Static dielectric constant: calculated and measured

Nd2Ti2O7 (P21). Experiment gives 36 (ceramic, microwave frequency) and 36.5 ((110) layered perovskite, at microwave frequency). Calculations give 37.4 with GGA-PBEsol, 34.7 with LDA, 41.4 with GGA-PBE, 32.3 with HSE06+D3, 36 with PBE0, 37.1 with r²SCAN, 35.3 with r²SCANh and 35.8 with HSE06.

MoSe2 (P63/mmc). Measurements give 17.8 (2H, in the basal plane, infrared reflectivity) and 20 (in the basal plane). Calculations give 13.7 with HSE06+D3.

orthorhombic BaSiO3. Experiment gives 11.1 (polycrystal, 92.4% dense, Hakki-Coleman resonator). Calculations give 12.52 with GGA-PBEsol, 11.6 with r²SCAN0 and 12.3 with r²SCAN.

double perovskite Ba2YSbO6. Measurements give 25 (cubic). Calculations give 26.39 with GGA-PBEsol, 20.87 with r²SCAN+D3(BJ), 23.6 with HSE06, 20.6 with r²SCAN+rVV10 and 21.7 with r²SCAN.

EuF2 (Fm-3m). Experiment gives 7.7 (298 K, at 1-300 kHz). Calculations give 8.95 with B3LYP and 8.45 with HSEsol.

olivine-type LiMgPO4. In the lab it is 6.4 (ceramic, microwave, sintered at 950 C for 2 h). Calculations give 7.39 with PBE+D3, 7.14 with LDA, 6.91 with r²SCAN+rVV10, 8.17 with GGA-PBE, 7.13 with r²SCAN, 7.52 with PBE0, 7.52 with GGA-PBEsol and 7.58 with HSE06.

LiVO3 (C2/c). In the lab it is 20 (single crystal, along c). Calculations give 7.4 with r²SCAN.

orthorhombic CaCl2 (Pnnm). In the lab it is 10.5 (deformed rutile). Calculations give 7.138 with GGA-PBEsol, 6.5 with r²SCAN+rVV10, 7.156 with GGA-PBE, 7.169 with PW91, 6.46 with r²SCAN+D4 and 6.47 with r²SCAN and r²SCAN+rVV10.